Computed values

PET-OMat-S (machine-learned potential) gives CoIn$_6$ intermetallic (P4/mmm, no. 123) (uniaxially strained by -2% along [100]) a volume of 24 Å³/atom.

MACE-MPA-0 (machine-learned potential) gives KNbO3 (Pm-3m) (+0.5% uniaxial strain along [001]) a volume of 13 Å³/atom. Experiment gives unstrained KNbO3 (P4mm) a volume of 12.98 Å³/atom (diffraction).

GGA-PBEsol gives CaLaGdCu$_6$ intermetallic (P-6m2, no. 187) a volume of 19 Å³/atom.

GGA-PBEsol predicts that strontium molybdenum tungsten sulfide (SrMoW$_5$S$_8$) (P1, no. 1) (at 15 GPa) has a volume of 16 Å³/atom.

GGA-PBEsol predicts that lithium bismuth oxide (Li$_3$BiO$_4$) (P2/c, no. 13) has a volume of 10 Å³/atom.

HSE gives InGaO$_3$ II a volume of 12 Å³/atom. As measured, it has a volume of 11.42 Å³/atom (diffraction).

MACE-MPA-0 (machine-learned potential) gives manganese gallium sulfide (Mn$_2$GaS$_4$) (Fd-3m, no. 227) (remark: not the ground state) a volume of 19 Å³/atom.

PET-MAD-S 1.6 (machine-learned potential) predicts that LaAgIn$_5$ intermetallic (P4/mmm, no. 123) ((001) biaxial strain, ε = -0.75%) has a volume of 25 Å³/atom.

r2SCAN+rVV10 predicts that GeSnSSe (Pmm2) has a volume of 23 Å³/atom.

r2SCAN+rVV10 predicts that CuNb2O6 (P42/mnm) has a volume of 11 Å³/atom. Experimentally, CuNb2O6 (Pbcn) has a volume of 11.26 Å³/atom (diffraction).

vdW-DF2 predicts that barium calcium tin oxide (Ba$_3$CaSn$_2$O$_9$) (P-3m1, no. 164) ((10-10) biaxial strain, ε = -1%) has a volume of 16 Å³/atom.

LDA predicts that NaRhS2 (R-3m) has a volume of 17 Å³/atom.

rVV10 predicts that Bi$_2$Ge$_3$S$_3$Te$_3$ (R3m, no. 160) has a volume of 28 Å³/atom.

rev-vdW-DF2 gives Bi$_2$SSe$_2$ (C2/m, no. 12) (at 0.5 GPa) a volume of 28 Å³/atom.

PET-MAD-S 1.6+D3(BJ) (machine-learned potential) gives CH$_4$N$_2$O (P2$_1$2$_1$2, no. 18) (at 2 GPa) a volume of 7 Å³/atom.

r2SCAN+D3(BJ) predicts that C$_{12}$H$_8$Br$_2$CuN$_4$ (P-1, no. 2) has a volume of 12 Å³/atom. In the lab, it shows a volume of 12.29 Å³/atom (298 K, diffraction).

r2SCAN+SOC predicts that Ta$_4$Ru$_2$NiAl$_9$ intermetallic (P4mm, no. 99) ((001) biaxial strain, ε = -1.5%) has a volume of 15 Å³/atom.

vdW-DF2 gives V2Ir3Zn (P4/mmm) (at 1.5 GPa) a volume of 15 Å³/atom.

GGA-PBEsol gives Cs2IrCl2Br4 (I4/mmm) a volume of 31 Å³/atom.

r²SCAN predicts that vanadium niobium aluminum nitride (V$_3$NbAl$_2$N$_2$) (P3m1, no. 156) ((11-20) biaxial strain, ε = +3%) has a volume of 13 Å³/atom.

PET-MAD-S 1.6 (machine-learned potential) gives calcium mercury germanide (CaHgGe) (P4/nmm, no. 129) a volume of 24 Å³/atom.

GGA-PBEsol predicts that Hf$_2$Pt$_2$GaBi intermetallic (P-4m2, no. 115) has a volume of 21 Å³/atom.

PET-MAD-S 1.6 (machine-learned potential) gives Al5As4Sb (Imm2) (+3.6% biaxial strain in the (001) plane) a volume of 25 Å³/atom.

rev-vdW-DF2 gives WHfS$_2$Te$_2$ (P-3m1, no. 164) (at 3 GPa) a volume of 21 Å³/atom.